1. Sc₂Fe₃Ir intermetallic [No. 166], neutral Sc-on-Fe antisite defect (Sc(Fe)), supercell of 24 atoms: HSE06 hybrid DFT density of states within about 0.4 eV of the Fermi level 0.347 states/eV per atom, spin polarisation near the Fermi level -11.13 %, net spin moment of the cell 23.54 μB, largest spin moment on one atom 3.061 μB
2. Mg₁₂AuIn₃ intermetallic [No. 123], substitutional Tl on the In site (Tl(In)) (site 1 of 2), 1 out of 6: DFT (PBEsol) density of states within about 0.4 eV of the Fermi level 0.429 states/eV per atom
3. NiAl7 [Fm-3m]: r2SCAN meta-GGA density of states within about 0.4 eV of the Fermi level 0.409 states/eV per atom
4. ZrTiCSe [No. 187]: OFR2 density of states within about 0.4 eV of the Fermi level 0.297 states/eV per atom
5. Sc₄IrCu₂Zn intermetallic [No. 166]: BEEF-vdW density of states within about 0.4 eV of the Fermi level 0.722 states/eV per atom
6. vanadium sulfide V₅S₈ [No. 12]: AM05 density of states within about 0.4 eV of the Fermi level 0.819 states/eV per atom, spin polarisation near the Fermi level 17.36 %, largest spin moment on one atom 1.725 μB; vs experimental value: ordered moment 1.5 μB (for V, neutron diffraction)
7. C54 TiSi2 [Fddd]: r2SCAN+D3(BJ)-ATM density of states within about 0.4 eV of the Fermi level 0.333 states/eV per atom
8. NbRuNiAl intermetallic [No. 119], substitutional Ir on the Ru site (Ir(Ru)), 1 out of 8: r2SCAN meta-GGA density of states within about 0.4 eV of the Fermi level 0.647 states/eV per atom
9. tungsten telluride WTe₃ [No. 11]: HSE06 hybrid DFT density of states within about 0.4 eV of the Fermi level 0.297 states/eV per atom
10. Ti₂RuNi₂Al₅ intermetallic [No. 123], substitutional Si on the Al site (Si(Al)) (13-fold site), 1 out of 20: r2SCAN meta-GGA density of states within about 0.4 eV of the Fermi level 0.548 states/eV per atom
11. Sc₄C₂SSe [No. 38]: DFT-LDA density of states within about 0.4 eV of the Fermi level 0.118 states/eV per atom
12. yttrium ruthenium iron silicide Y₂RuFeSi₂ [No. 115], substitutional Ga on the Si site (Ga(Si)), 1 out of 8: HSE06 hybrid DFT density of states within about 0.4 eV of the Fermi level 0.477 states/eV per atom
13. Zr2C [P-3m1]: r2SCAN+SOC density of states within about 0.4 eV of the Fermi level 0.733 states/eV per atom
14. CuGeAsSe [No. 160]: optPBE-vdW density of states within about 0.4 eV of the Fermi level 0.192 states/eV per atom
15. yttrium zirconium oxide Y₃ZrO [No. 166], substitutional W on the Zr site (W(Zr)), 1 out of 7: r2SCAN-L density of states within about 0.4 eV of the Fermi level 1.153 states/eV per atom
16. TaNb₂Al₉ intermetallic [No. 12]: BEEF-vdW density of states within about 0.4 eV of the Fermi level 0.175 states/eV per atom
17. Zr₃PtCu₂Al₃ intermetallic [No. 157]: r2SCAN meta-GGA density of states within about 0.4 eV of the Fermi level 0.490 states/eV per atom
18. L12 Ni₃Fe, substitutional Hf on the Ni site (Hf(Ni)), 1 out of 24: optB88-vdW density of states within about 0.4 eV of the Fermi level 0.904 states/eV per atom, spin polarisation near the Fermi level -57.00 %, largest spin moment on one atom 2.768 μB
19. beta-Nb₂C, substitutional B on the C site (B(C)) (site 2 of 2), 1 out of 9: r2SCAN+SOC density of states within about 0.4 eV of the Fermi level 0.489 states/eV per atom
20. ScZr2PdCu2Al3 [Amm2], In substituting for Pd, 1 in 4: HSEsol density of states within about 0.4 eV of the Fermi level 0.458 states/eV per atom
21. ZrNi2Si2 [I4/mmm]: DFT-LDA density of states within about 0.4 eV of the Fermi level 0.612 states/eV per atom
22. Sr₃Pd₃Ga₂Sn intermetallic [No. 38]: DFT (PBEsol) density of states within about 0.4 eV of the Fermi level 0.480 states/eV per atom, energy of mixing from SrPdGa and SrPdSn in the P-62m structure 3.552 meV/atom
23. strontium copper oxide SrCu₇O₁₂ [No. 204], substitutional Fe on the Cu site (Fe(Cu)) (4-fold site), 1 out of 14: DFT (PBEsol) density of states within about 0.4 eV of the Fermi level 0.531 states/eV per atom, spin polarisation near the Fermi level -0.08 %, net spin moment of the cell 3.434 μB, largest spin moment on one atom 2.779 μB
24. Ca4Zr3TaN8 [R-3m]: HSE06 hybrid DFT density of states within about 0.4 eV of the Fermi level 0.116 states/eV per atom
25. tantalum vanadium gallium germanide Ta₂V₂GaGe [No. 12]: DFT (PBEsol) density of states within about 0.4 eV of the Fermi level 0.718 states/eV per atom, shear modulus (Hill average) 105.7 GPa, Young's modulus (Hill average) 269.8 GPa, energy of mixing from TaVGa and TaVGe in the Imma structure -15.99 meV/atom, Poisson's ratio (Hill average) 0.277, longitudinal speed of sound in a polycrystal 5.492 km/s
26. Ba₂Ag₄SbAs₃ [No. 21]: DFT (PBEsol) density of states within about 0.4 eV of the Fermi level 0.304 states/eV per atom
27. TaPt intermetallic [No. 129]: DFT-LDA density of states within about 0.4 eV of the Fermi level 0.513 states/eV per atom
28. Ag₂HgSnSe₂Te₂ [No. 42], substitutional Bi on the Hg site (Bi(Hg)), 1 out of 4: DFT-LDA density of states within about 0.4 eV of the Fermi level 0.168 states/eV per atom
29. TiAgZn₆ intermetallic [No. 123], substitutional Au on the Zn site (Au(Zn)) (next to 2 Ag, 2 Ti and 8 Zn), 1 out of 24: TM density of states within about 0.4 eV of the Fermi level 0.376 states/eV per atom
30. V4W5 [I4/mmm], Ti substituting for V, 12.5% Ti: DFT-LDA density of states within about 0.4 eV of the Fermi level 0.847 states/eV per atom
31. Sn₄Cd₂Te₅S [No. 65]: DFT-LDA density of states within about 0.4 eV of the Fermi level 0.205 states/eV per atom
32. vanadium tin sulfide VSn₃S₈ [No. 166]: r2SCAN meta-GGA (remark: doubtful: the run may have ended in a false, metastable or unconverged electronic or spin state) density of states within about 0.4 eV of the Fermi level 0.406 states/eV per atom, spin polarisation near the Fermi level 61.55 %